DD-r²SCANH with spin-orbit coupling gives ordered Ba₀.₅Ca₀.₅I₂ (space group P2/c, #13) a calculated band gap of 5.56 eV.
DD-r²SCANH with spin-orbit coupling predicts that GeOSr₃ (space group Pnma, #62) has a calculated band gap of 0.89 eV.
DFT (r2SCAN) predicts that MgNi₉Ta₂ (space group P4/mmm, #123) has a calculated band gap of 0.00 eV.
DFT (r2SCAN) gives WC-type NNb a calculated band gap of 0.00 eV. Experiment gives NNb (δ, cubic, Fm-3m) a band gap of 0 eV (a metal, no gap).
hybrid DFT (HSE06) gives ordered Ba₃Sb₀.₅P₁.₅ (space group I4̄2d, #122) a calculated band gap of 0.49 eV.
GW (G0W0 from r²SCAN) predicts that AlFO (space group Pnma, #62) has a calculated band gap of 9.56 eV.
hybrid DFT (HSE06) predicts that AlInSe₃ (space group P6₁, #169) has a calculated band gap of 2.63 eV.
hybrid DFT (HSE06) gives Tl2ZrO3 (space group P21/m) a calculated band gap of 2.80 eV.
evGW0 predicts that Sc3AlO6 (space group R3) has a calculated band gap of 7.64 eV.
r²SCAN+rVV10 gives Ni₃Te₂ (space group P2₁/m, #11) a calculated band gap of 0.00 eV.
evGW0 gives wolframite-type ScTaO4 (space group P2/c) a calculated band gap of 6.66 eV.
DFT (r2SCAN) predicts that CaMg5Sb4 (space group P-3m1) has a calculated band gap of 0.79 eV.
r²SCAN+rVV10 predicts that GaNO₂Zn₂ (space group Cmc2₁, #36) has a calculated band gap of 1.55 eV.
DFT (r2SCAN) gives BeS₅Zn₄ (space group I4̄m2, #119) a calculated band gap of 3.10 eV.
hybrid DFT (HSE06) predicts that Sr2CaMoO6 (space group P21/c) has a calculated band gap of 3.79 eV. Experiment gives Sr2CaMoO6 (P21/c) an optical gap of 2.7 eV (at room temperature, from the onset of optical absorption).
DFT (r2SCAN) predicts that AlO₆Y₃ (space group Cmc2₁, #36) has a calculated band gap of 5.11 eV.
DFT (r2SCAN) predicts that beta-B₃Si has a calculated band gap of 1.54 eV. Measurements on it find a band gap of 2.0 eV (diffuse reflectance).
DFT (PBEsol) predicts that HfK₂O₃ (space group Pnma, #62) has a calculated band gap of 3.69 eV.
hybrid DFT (HSE06) predicts that alpha-BiO₅PbV has a calculated band gap of 4.00 eV.
hybrid DFT (HSE06) predicts that GeS₃Sr (space group P2₁/c, #14) has a calculated band gap of 3.30 eV.
an optimally tuned hybrid with spin-orbit coupling gives RbLaNb2O7 (space group P4/mmm) a calculated band gap of 3.63 eV.
DFT (r2SCAN) gives Al₂C₂NbTi₃ (space group P3m1, #156) a calculated band gap of 0.00 eV.
hybrid DFT (HSE06) gives GeO₈Ti₃ (space group C222, #21) a calculated band gap of 3.96 eV.
DD-RSH-CAM gives Sc2Si2O7 (space group P21/c) a calculated band gap of 8.95 eV.
hybrid DFT (HSE06) gives GaGeO₃ (space group P2₁/c, #14) a calculated band gap of 3.77 eV.
hybrid DFT (HSE06) gives Bi4Se3S3 (space group R3m) a calculated band gap of 0.92 eV.
DFT (PBEsol) predicts that NbSn₂ (space group Fddd, #70) has a calculated band gap of 0.00 eV. Experimentally, NbSn2 (Fddd) has a band gap of 0 eV (a metal, no gap).
DFT (r2SCAN) gives AsNb₃Te₃ (space group P6₃/m, #176) a calculated band gap of 0.00 eV.
hybrid DFT (HSE06) gives HfO₆Si₂ (space group C2/c, #15) a calculated band gap of 7.44 eV.
DFT (r2SCAN) gives CGaZr₃ (space group Pm3̄m, #221) a calculated band gap of 0.00 eV.
hybrid DFT (HSE06) gives CdZn7Se8 (space group F-43m) a calculated band gap of 2.22 eV.
an optimally tuned hybrid with spin-orbit coupling predicts that BaY2F8 (space group C2/m) has a calculated band gap of 12.35 eV.